DFT results

Within LDA, the (010) surface of Na3In2CoO6 [C2/m] (14.1 Å film) is found to have an E_vac − E_CBM of 3.52 eV.
Within rev-vdW-DF2, a (11-20) slab of wurtzite InSb (slab thickness = 4.6 Å) is found to have an E_vac − E_CBM of 3.82 eV. Experimentally, InSb (F-43m) has an electron affinity of 4.59 eV.
A sheet of Bi2Te2S [R3m] (3 layers) was studied in LDA (remark: doubtful), where its E_vac − E_CBM equals 4.33 eV.
A (11-20)-cut slab of AlAs2Ga (t_film ≈ 8 Å, surface ∥ parent {110}_cubic) was studied in PBE, where its E_vac − E_CBM equals 4.00 eV.
Within PBEsol, a (10-10) slab of trigonal AlAs6Ga3In2 [P31m] (slab thickness = 6.1 Å) is found to have an E_vac − E_CBM of 4.44 eV.
Within PBE, a sheet of Bi2Te3 is found to have an E_vac − E_CBM of 4.50 eV.
A freestanding sheet of rhombohedral Ga2SeTe [R3m] (2-layer) was studied in PBE+D3(BJ) (remark: doubtful), where its E_vac − E_CBM equals 4.49 eV.
A (010) slab of monoclinic Cu2MgO4Ti [C2/m] (slab thickness = 6.1 Å) was studied in PBE, where its E_vac − E_CBM equals 3.25 eV.
Within PBE0@PBE, a (010) slab of monoclinic AlB2GaN4 [Cm] (slab thickness = 7.1 Å) is found to have an E_vac − E_CBM of 2.42 eV.
The (111) surface of diamond cubic Si [Fd-3m] (18.9 Å film, hydrogen-capped) was studied in PBE, where its E_vac − E_CBM equals 3.87 eV.
Within HSEsol, a sheet of PbSnI4 is found to have an E_vac − E_CBM of 3.92 eV.
Within PBE, a (110) slab of 3C-CSi (9.3 Å layer with hydrogen surface passivation) is found to have an E_vac − E_CBM of 3.07 eV.
A (11-20) slab of wurtzite GeSi (7.9 Å layer with hydrogen surface passivation) was studied in PBE, where its E_vac − E_CBM equals 3.08 eV.
The (010) surface of fergusonite YNbO4 [C2/c] (11.1 Å film) was studied in PBE, where its E_vac − E_CBM equals 3.66 eV.
A (10-10) slab of trigonal SSe2Sn3 [P-3m1] (slab thickness = 10.8 Å) was studied in PBE, where its E_vac − E_CBM equals 4.22 eV.
Within rVV10, a sheet of MoPtS3Se [Pm] (1 layer) (remark: doubtful) is found to have an E_vac − E_CBM of 5.48 eV.
A sheet of W2S3Se [Pm] (2 layers) was studied in vdW-DF-cx (remark: doubtful), where its E_vac − E_CBM equals 3.86 eV.
Within LDA, a (100) slab of orthorhombic Br2F2LiSb [Pmn21] (slab thickness = 7.8 Å) is found to have an E_vac − E_CBM of 3.86 eV.
A freestanding sheet of monoclinic GeSe4Sn [P2/m] (4-layer) was studied in PBE+D3, where its E_vac − E_CBM equals 5.64 eV.
Within PBEsol, a (10-10) slab of wurtzite MgO (slab thickness = 14.3 Å) is found to have an E_vac − E_CBM of 2.57 eV. Experimentally, MgO (Fm-3m) has an electron affinity of 0.85 eV.
Within HSE06@PBE, a (11-20) slab of trigonal AlIn2Sb3 [P3m1] (slab thickness = 6.8 Å) is found to have an E_vac − E_CBM of 4.41 eV.
A freestanding sheet of trigonal HSi3 [P-3m1] (2-layer) was studied in WC, where its E_vac − E_CBM equals 3.77 eV.
Within PBE, a (010) slab of orthorhombic As2MgSi [Pna21] (slab thickness = 8.4 Å) is found to have an E_vac − E_CBM of 4.02 eV.
Within LAK, a (001) slab of altaite (PbTe) (slab thickness = 16.1 Å) is found to have an E_vac − E_CBM of 3.41 eV. Measurements on PbTe (Fm-3m) find an electron affinity of 4.6 eV.